Calculated properties

r2SCAN+rVV10 run on K3Sb7 (R3m) finished: volume = 37.6 Å³/atom
r²SCAN run on Al2Ga2Na (I4/mmm) finished: volume = 19.4 Å³/atom
r²SCAN run on InYO3 (R3c) finished: volume = 13.6 Å³/atom; vs lab value: InYO3 (P63cm): volume = 13.86 Å³/atom (diffraction)
HSE06 run on half-Heusler LiCdP (F-43m) finished: volume = 18.8 Å³/atom